crystal	space group	system	functional	remark	result	measured
InNbH₅	Imma	-	PET-MAD-S 1.6 (machine-learned potential)	-	ΔHf 0.37 eV/atom	-
WMo₃TiC₅	Amm2	-	r²SCAN	-	density of states within about 0.2 eV of the Fermi energy 0.439 states/eV per atom	-
MnHg₃Se₄	P4̄3m	spins ferromagnetic	HSE	doubtful	computed energy gap 0.26 eV	-
CdAl₂O₄	P2₁/m	+2% biaxial strain in the (001) plane, other dimensions held	r²SCAN	doubtful	hole effective mass mh* harmonically averaged over directions 2.321 m₀	-
LaAuSeSO8	P3m1	-	TPSSh	-	computed energy gap 2.57 eV	-
Ru₅Rh	C2/m	-1.2% biaxial strain in the (001) plane	HSE	-	computed energy gap 0.00 eV	-
HfPd₆Ge₆	P6/mmm	-	HSE	-	density of states within about 0.4 eV of the Fermi energy 0.390 states/eV per atom	-
PbGeTeO₆	P312	-	MACE-MPA-0 (machine-learned potential)	-	modulus of rigidity (Hill average) 46.54 GPa; VRH Young's modulus 120.0 GPa; elastic stiffness constant C11 208.6 GPa; elastic stiffness constant C12 88.90 GPa; elastic stiffness constant C13 46.80 GPa; elastic stiffness constant C33 121.3 GPa	-
CrAu₃	Pm3̄m	spins up-up-down	HSE	-	density of states within about 0.4 eV of the Fermi energy 0.252 states/eV per atom; spin polarization around the Fermi energy 1.67 %; maximum site-projected spin moment 4.017 Bohr magnetons; relative energy (ferromagnetic start = 0) 51.11 meV per Cr atom	-
Ba₂LaBiO₆	R3̄	-	r²SCAN	-	computed energy gap 2.71 eV	Ba2LaBiO6 (phase not stated): optical gap 1.77 eV (powder, diffuse reflectance)
CuIn₃P₂Te₂	P4̄m2	-	r²SCAN	-	mean atomic volume 27.9 A^3/atom	-
Cu₅Zn₄Pb	P4/mmm	-	PET-OMAD-S (machine-learned potential)	-	elastic stiffness constant C44 0.95 GPa; Poisson's ratio (Voigt–Reuss–Hill average) 0.451	-
CaZrO₃	Cmcm	on the lattice of SrZrO3	r²SCAN	-	computed energy gap 4.02 eV	-
Ga₃S₄	C2/m	-	HSE	doubtful: it includes the strain energy of another functional's geometry	ΔHf -0.54 eV/atom	-
C₁₆H₂₄B₂P₂	P1̄	-	rVV10	-	computed energy gap 3.88 eV	-
ordered PbZr₀.₅Ti₀.₅O₃	P4/mmm	-	mBJ	-	computed direct band gap 2.412 eV	-
Zr₆IrBiSb	P6̄	-	GGA-PBEsol	-	mean atomic volume 21.6 A^3/atom	-
C₁₈H₁₄N₂S₄	P2₁/c	+1% biaxial strain in the (100) plane, other dimensions held	rVV10	doubtful	electron effective mass m* 3.02 m₀	-
Heusler NbCo₂Al	Fm3̄m	spins parallel	DFT-LDA	-	density of states within about 0.4 eV of the Fermi energy 0.721 states/eV per atom; spin polarization around the Fermi energy -0.12 %; maximum site-projected spin moment 0.893 Bohr magnetons	NbCo2Al (Fm-3m): ordered moment 0.67 μB (for Co)
Nb₆FeRh	Pm3̄	-	PET-OMat-S (machine-learned potential)	-	modulus of rigidity (Hill average) 81.79 GPa; VRH Young's modulus 215.2 GPa; elastic stiffness constant C11 371.9 GPa; elastic stiffness constant C12 106.1 GPa; elastic stiffness constant C44 58.46 GPa; Poisson's ratio (Voigt–Reuss–Hill average) 0.316	-
RbPrO₂	R3̄m	-	mBEEF	-	net magnetic moment μ 0.50 μB/atom	-
Bi₃SbSeTe₅	R3m	at 0.5 GPa	DFT-LDA	-	mean atomic volume 31.1 A^3/atom	-
YTaO4	P21	-	LAK	-	computed energy gap 3.79 eV	YTaO4 (P2/c): optical gap 5.1 eV (at an unstated temperature, from absorption and luminescence, on a powder)
CuInGeS₄	I4̄	-	HSE	-	ΔHf -0.52 eV/atom	-
Ba₂Cu₂AsSbF₂	P4mm	-	PET-MAD-S 1.6 (machine-learned potential)	doubtful: it relaxed to a cell whose proportions differ from the given one's by over 8%	lowest zone-center optical phonon frequency (negative if imaginary) -28.90 cm^-1	-
NiN₄H₆O₄	C2/m	at 6 GPa	revPBE0	-	energy at which optical absorption first reaches 10 per micrometre 4.774 eV; reflectivity R(λ = 589 nm) 9.573 %; refractive index at a wavelength of 589 nm 1.896; extinction coefficient κ (λ = 589 nm) 0.000; refractive index at a wavelength of 193 nm 2.029; extinction coefficient κ (λ = 193 nm) 0.980	-
W₃S₂	I4/mmm	on the lattice of Nb3S2	LDA (VWN)	-	density of states within about 0.2 eV of the Fermi energy 0.869 states/eV per atom	-
AuAg₄CuSn₄	Pm	+1% biaxial strain in the (100) plane	SevenNet-l3i5 (machine-learned potential)	-	ΔE vs. the undeformed cell 0.584 meV/atom; average in-plane normal stress (+ tensile, − compressive) 0.435 GPa	-
Ba2SrWO6	C2/m	+1.5% biaxial strain in the (010) plane	DFT-LDA	-	ΔE vs. the undeformed cell 4.659 meV/atom; average in-plane normal stress (+ tensile, − compressive) 3.188 GPa	-
Pd2AgCu3	P4/mmm	-	GGA-PBEsol	-	mean atomic volume 13.3 A^3/atom	-
Ti₅Co₆Cu	Immm	-	MACE-MPA-0 (machine-learned potential)	-	modulus of rigidity (Hill average) 57.03 GPa; VRH Young's modulus 154.4 GPa; Poisson's ratio (Voigt–Reuss–Hill average) 0.354; vL (polycrystal) 5.957 km s⁻¹; vt (polycrystal) 2.835 km s⁻¹; elastic-constant Debye temperature TD 405.8 K	-
TiFePd₂	I4/mmm	-	HSEsol	-	bulk modulus K 183 GPa	-